rhombohedral Ca8In15SbO32 (R-3m, rhombohedral); r2SCANh; net moment: 0.00 μB per atom
trigonal ScHf2N3(10-12) surface (P-3m1, trigonal); BEEF-vdW, on RPBE's structures; adsorption energy of H by BEEF-vdW: -0.44 eV
TaRu (P4/mmm), (101) surface; r2SCAN; surface energy: 2.13 J/m²
rhombohedral La2MgHfO6 (R-3, rhombohedral); r2SCAN+U ΔSCF, scaled to measurement; estimated energy of Ce³⁺'s lowest 4f-5d absorption: 3.72 eV
Hf2Ti3Ge4 (P21/c); r2SCAN+rVV10; volume: 16.6 Å³ per atom
orthorhombic K2LiAlP2(010) surface (Ibam, orthorhombic); r2SCAN+rVV10; semilocal electron affinity: -0.55 eV; semilocal ionisation energy: 1.84 eV
triclinic Pt4Te3Br4(011) surface (P-1, triclinic); r2SCAN+rVV10; semilocal electron affinity: 4.98 eV; semilocal ionisation energy: 5.61 eV
orthorhombic Sn2SiSe6(011) surface (Ibam, orthorhombic); r2SCAN+rVV10 (remark: the crystal distorts in a learned potential); semilocal electron affinity: 4.68 eV; semilocal ionisation energy: 6.01 eV
cubic NaAu3Ge (Pa-3, cubic); r2SCAN; volume: 18.8 Å³ per atom [experiment: volume 18.35 Å³/atom (diffraction)]
monoclinic Ba2LaRuO6 (C2/m, monoclinic); SCAN; volume: 15.6 Å³ per atom [experiment: Ba2LaRuO6 (P-1): volume 15.59 Å³/atom (diffraction)]
Cu3AsSe3S (Cm), (010) surface; r2SCAN; surface energy: 0.32 J/m²
Nb2NiAs (P21/m), (100) surface, no spin; r2SCAN; work function: 4.39 eV
monoclinic GeSi2As3 (Cm, monoclinic); r2SCAN+D4; volume: 23.4 Å³ per atom
cubic ordered Hg0.75Zn0.25S (P-43m, cubic), point defect S_i; r2SCAN+rVV10, against HSE06's band edges; defect's donor level, below the conduction-band bottom: 0.40 eV; defect's deepest level, from the nearer band edge: 0.50 eV
wurtzite-stannite Cu2CdGeS4 (Pmn21), neutral S vacancy, S-rich; r2SCANh; defect formation energy: 2.17 eV
orthorhombic Mg2GeSe4(100) surface (Pnma, orthorhombic); r2SCAN; ionization potential: 6.36 eV
Ag2CdGeTe2S2 (C2); r2SCAN+rVV10; energy of formation: -0.28 eV per atom
rhombohedral NaNdO2 (R-3m, rhombohedral); r2SCAN; volume: 15.4 Å³ per atom
orthorhombic NiIrSi (Pnma, orthorhombic); r2SCAN; volume: 12.2 Å³ per atom
monoclinic SiTeS (P21/c, monoclinic); r2SCAN+rVV10; theoretical least direct gap: 2.23 eV
Hf4C3O (Cmmm); r2SCAN+rVV10; energy of formation: -1.59 eV per atom
orthorhombic Os2Pt(010) surface (Cmcm, orthorhombic); r2SCAN; surface energy: 2.11 J/m²
orthorhombic TaNb2O7F (Cmm2, orthorhombic), non-spin-polarized; HSE06; theoretical least direct gap: 4.58 eV; density: 6.20 g/cm³
2H-silver cobalt oxide(11-20) surface (P63/mmc, hexagonal), non-spin-polarized; r2SCAN+U+rVV10; surface energy: 1.99 J/m²